Simulation summary

lutetium nickel borocarbide (LuNi₂B₂C) (#139) / DFT-PBEsol / Drude plasma energy (mean over directions) 4.688 eV / Drude plasma energy (in the basal plane) 4.767 eV / Drude plasma energy (along c) 4.527 eV / resistivity times mean free path, ρλ (mean over directions) 9.677 10⁻¹⁶ Ω m² / resistivity times mean free path, ρλ (in the basal plane) 9.526 10⁻¹⁶ Ω m² / resistivity times mean free path, ρλ (along c) 9.994 10⁻¹⁶ Ω m² [observed: plasma energy = 4 eV (quoted from Bommeli et al. 1997), plasma energy = 3.3 eV (in the basal plane, at room temperature, by infrared reflectance, on a single crystal), plasma energy = 4 eV (single crystal)]
elpasolite-type Cs₂AgInF₆ / DFT-r2SCAN (remark: doubtful) / hole mass (harmonic mean over directions) 2.131 m_e
ordered Hf₀.₅Ti₀.₅O₂ (#119), at 10 GPa / DFT-PBE / change in volume -5.067 %
ordered Cd₀.₇₅Zn₀.₂₅Se (#156), (0001)-plane biaxial strain: -2.25% / DFT-PBEsol / electron effective mass 0.06 m_e
coccinite (mercury(II) iodide), (001)-plane biaxial strain: +2.4% / vdW-DF-cx (remark: doubtful: it relaxed to a cell whose proportions differ from the given one's by over 8%) / volume 37 Å³/atom [observed: unstrained HgI2 (P42/nmc): volume = 39.46 Å³/atom (diffraction)]
MgNiZn (#74) / DFT (LDA) / volume 14 Å³/atom
ScZrTaV (#25) / DFT-PBEsol / formation energy 0.3 eV/atom
Ni₇Ge₂Si₂ (#156) / PET-OMat-S (machine-learned potential) / elastic constant C44 22.84 GPa / Poisson's ratio (Hill average) 0.391 / longitudinal speed of sound in a polycrystal 5.466 km/s / transverse speed of sound in a polycrystal 2.315 km/s / elastic Debye temperature 340.2 K
ordered GaP₀.₅Sb₀.₅ (#115), P-4m2-ordered, unlike-pair fraction 17% / DFT-r2SCAN / theoretical smallest direct gap 0.410 eV
Sb₂Se₂Te, two-dimensional structure, uniaxially strained in-plane by +1.5%, normal to a shortest lattice vector / r²SCAN+D4 / electron effective mass 0.12 m_e
CdI2-type hafnium(IV) selenide, +1.6% biaxial strain in (0001), no Poisson relaxation / PBE+D3(BJ) / lowest optical phonon at the zone centre (negative if imaginary) 93.89 cm⁻¹
cubic perovskite BiGaO₃ / DFT-PBEsol / Poisson's ratio (Hill average) 0.281 / longitudinal speed of sound in a polycrystal 5.811 km/s / transverse speed of sound in a polycrystal 3.205 km/s / elastic Debye temperature 471.9 K